At the PBEsol level, IrRhCo₂ [I4̄m2, tetragonal] shows a second-order elastic constant C12 of 206.1 GPa, a second-order elastic constant C13 of 195.5 GPa, a second-order elastic constant C33 of 470.9 GPa, a second-order elastic constant C44 of 203.5 GPa, a highest spin magnetic moment among all atomic sites of 1.105 Bohr magnetons and a Voigt-Reuss-Hill Poisson ratio ν_VRH of 0.253. At the r2SCAN level, ScMnRh2 [Fm-3m] shows a second-order elastic constant C12 of 114.3 GPa, a second-order elastic constant C44 of 73.49 GPa, a highest spin magnetic moment among all atomic sites of 4.018 Bohr magnetons, a Voigt-Reuss-Hill Poisson ratio ν_VRH of 0.306, an aggregate compressional wave velocity V_P of 5.495 km/s and a v_t (polycrystal) of 2.904 km/s. At the r2SCAN level, Hf₂FeCu [P4/mmm, tetragonal] shows a second-order elastic constant C12 of 99.87 GPa, a second-order elastic constant C13 of 105.0 GPa, a second-order elastic constant C33 of 204.3 GPa, a second-order elastic constant C44 of 44.33 GPa, a highest spin magnetic moment among all atomic sites of 1.598 Bohr magnetons and a Voigt-Reuss-Hill Poisson ratio ν_VRH of 0.344. At the r2SCAN level, MnPtCuAl [F4̄3m, cubic] shows a second-order elastic constant C12 of 154.1 GPa, a second-order elastic constant C44 of 97.69 GPa, a highest spin magnetic moment among all atomic sites of 3.969 Bohr magnetons and a Voigt-Reuss-Hill Poisson ratio ν_VRH of 0.382. At the PBEsol level, Y₂CoZn [P4/mmm, tetragonal] shows a second-order elastic constant C12 of 42.45 GPa, a second-order elastic constant C13 of 54.96 GPa, a second-order elastic constant C33 of 112.7 GPa, a second-order elastic constant C44 of 34.22 GPa, a highest spin magnetic moment among all atomic sites of 0.720 Bohr magnetons and a Voigt-Reuss-Hill Poisson ratio ν_VRH of 0.293. According to PBEsol, FePt₂Zn [P4/mmm, tetragonal] has a second-order elastic constant C12 of 104.5 GPa, a second-order elastic constant C13 of 176.3 GPa, a second-order elastic constant C33 of 280.5 GPa, a second-order elastic constant C44 of 105.7 GPa, a highest spin magnetic moment among all atomic sites of 2.998 Bohr magnetons and a Voigt-Reuss-Hill Poisson ratio ν_VRH of 0.319. At the PBEsol level, MgNbCo₂ [P4/mmm, tetragonal] shows a second-order elastic constant C12 of 139.6 GPa, a second-order elastic constant C13 of 79.10 GPa, a second-order elastic constant C33 of 142.0 GPa, a second-order elastic constant C44 of 62.62 GPa, a highest spin magnetic moment among all atomic sites of 0.337 Bohr magnetons and a Voigt-Reuss-Hill Poisson ratio ν_VRH of 0.295. At the PBEsol level, ZrNbMn₂ [Fm3̄m, cubic] shows a second-order elastic constant C12 of 111.5 GPa, a second-order elastic constant C44 of 44.80 GPa, a highest spin magnetic moment among all atomic sites of 0.304 Bohr magnetons, a Voigt-Reuss-Hill Poisson ratio ν_VRH of 0.342, an aggregate compressional wave velocity V_P of 5.902 km/s and a v_t (polycrystal) of 2.889 km/s. According to PBEsol, Ir2CoPt [P4mm] has a second-order elastic constant C12 of 143.2 GPa, a second-order elastic constant C13 of 214.2 GPa, a second-order elastic constant C33 of 447.1 GPa, a second-order elastic constant C44 of 195.3 GPa, a highest spin magnetic moment among all atomic sites of 1.457 Bohr magnetons and a Voigt-Reuss-Hill Poisson ratio ν_VRH of 0.263. According to PBEsol, CrIr2Rh [I4/mmm] has a second-order elastic constant C12 of 247.4 GPa, a second-order elastic constant C13 of 215.6 GPa, a second-order elastic constant C33 of 496.9 GPa, a second-order elastic constant C44 of 252.4 GPa, a highest spin magnetic moment among all atomic sites of 1.155 Bohr magnetons and a Voigt-Reuss-Hill Poisson ratio ν_VRH of 0.239. At the PBEsol level, CoAl₃ [P3̄m1, trigonal] shows a second-order elastic constant C12 of 83.92 GPa, a second-order elastic constant C13 of 66.12 GPa, a second-order elastic constant C33 of 233.2 GPa, a second-order elastic constant C44 of 32.27 GPa, a highest spin magnetic moment among all atomic sites of 0.438 Bohr magnetons and a Voigt-Reuss-Hill Poisson ratio ν_VRH of 0.328. At the PBEsol level, Mn₂AlSi [I4/mmm, tetragonal] shows a second-order elastic constant C12 of 187.4 GPa, a second-order elastic constant C13 of 132.6 GPa, a second-order elastic constant C33 of 193.5 GPa, a second-order elastic constant C44 of 125.9 GPa, a highest spin magnetic moment among all atomic sites of 1.988 Bohr magnetons and a Voigt-Reuss-Hill Poisson ratio ν_VRH of 0.286. At the PBEsol level, FePd₂Zn [P4/mmm, tetragonal] shows a second-order elastic constant C12 of 98.02 GPa, a second-order elastic constant C13 of 153.1 GPa, a second-order elastic constant C33 of 232.8 GPa, a second-order elastic constant C44 of 106.6 GPa, a highest spin magnetic moment among all atomic sites of 3.024 Bohr magnetons and a Voigt-Reuss-Hill Poisson ratio ν_VRH of 0.314. At the PBEsol level, TiVRuSn [F4̄3m, cubic] shows a second-order elastic constant C12 of 137.6 GPa, a second-order elastic constant C44 of 103.8 GPa, a highest spin magnetic moment among all atomic sites of 2.266 Bohr magnetons, a Voigt-Reuss-Hill Poisson ratio ν_VRH of 0.295, an aggregate compressional wave velocity V_P of 5.881 km/s and a v_t (polycrystal) of 3.170 km/s. According to PBEsol, Fe2PtNi [I4/mmm] has a second-order elastic constant C12 of 199.3 GPa, a second-order elastic constant C13 of 170.5 GPa, a second-order elastic constant C33 of 347.0 GPa, a second-order elastic constant C44 of 129.0 GPa, a highest spin magnetic moment among all atomic sites of 2.743 Bohr magnetons and a Voigt-Reuss-Hill Poisson ratio ν_VRH of 0.304. According to PBEsol, MnRuCoSn [F-43m] has a second-order elastic constant C12 of 170.4 GPa, a second-order elastic constant C44 of 110.2 GPa, a highest spin magnetic moment among all atomic sites of 3.141 Bohr magnetons, a Voigt-Reuss-Hill Poisson ratio ν_VRH of 0.326, an aggregate compressional wave velocity V_P of 5.571 km/s and a v_t (polycrystal) of 2.832 km/s. At the PBEsol level, RhCo [P4/mmm, tetragonal] shows a second-order elastic constant C12 of 84.79 GPa, a second-order elastic constant C13 of 170.5 GPa, a second-order elastic constant C33 of 329.4 GPa, a second-order elastic constant C44 of 182.9 GPa, a highest spin magnetic moment among all atomic sites of 1.305 Bohr magnetons and a Voigt-Reuss-Hill Poisson ratio ν_VRH of 0.252. At the PBEsol level, Pd2NiAu [R-3m] shows a second-order elastic constant C12 of 159.4 GPa, a second-order elastic constant C13 of 140.0 GPa, a second-order elastic constant C33 of 301.5 GPa, a second-order elastic constant C44 of 54.69 GPa, a highest spin magnetic moment among all atomic sites of 0.881 Bohr magnetons and a Voigt-Reuss-Hill Poisson ratio ν_VRH of 0.362. At the PBEsol level, MnCo₃ [P6̄m2, hexagonal] (remark: doubtful) shows a second-order elastic constant C12 of 181.3 GPa, a second-order elastic constant C13 of 113.7 GPa, a second-order elastic constant C33 of 483.0 GPa, a second-order elastic constant C44 of 127.5 GPa, a highest spin magnetic moment among all atomic sites of 1.481 Bohr magnetons and a Voigt-Reuss-Hill Poisson ratio ν_VRH of 0.260. As measured, Co0.75Mn0.25 (alloy, Fm-3m) has an ordered moment of 0.6 μB (for Co, average moment). At the PBEsol level, TaFe₂Pt [I4̄m2, tetragonal] shows a second-order elastic constant C12 of 236.8 GPa, a second-order elastic constant C13 of 186.7 GPa, a second-order elastic constant C33 of 339.4 GPa, a second-order elastic constant C44 of 111.0 GPa, a highest spin magnetic moment among all atomic sites of 2.021 Bohr magnetons and a Voigt-Reuss-Hill Poisson ratio ν_VRH of 0.350. According to PBEsol, Cr2FeAl [F-43m] (remark: doubtful) has a second-order elastic constant C12 of 152.7 GPa, a second-order elastic constant C44 of 123.3 GPa, a highest spin magnetic moment among all atomic sites of 1.095 Bohr magnetons, a Voigt-Reuss-Hill Poisson ratio ν_VRH of 0.282, an aggregate compressional wave velocity V_P of 7.256 km/s and a v_t (polycrystal) of 3.998 km/s. According to PBEsol, Mn₂FeGe [F4̄3m, cubic] (remark: doubtful) has a second-order elastic constant C12 of 173.9 GPa, a second-order elastic constant C44 of 166.0 GPa, a highest spin magnetic moment among all atomic sites of 2.424 Bohr magnetons, a Voigt-Reuss-Hill Poisson ratio ν_VRH of 0.271, an aggregate compressional wave velocity V_P of 6.614 km/s and a v_t (polycrystal) of 3.709 km/s. At the PBEsol level, Co₃Cu [R3̄m, rhombohedral] shows a second-order elastic constant C12 of 166.2 GPa, a second-order elastic constant C13 of 115.0 GPa, a second-order elastic constant C33 of 392.8 GPa, a second-order elastic constant C44 of 84.41 GPa, a highest spin magnetic moment among all atomic sites of 1.669 Bohr magnetons and a Voigt-Reuss-Hill Poisson ratio ν_VRH of 0.307.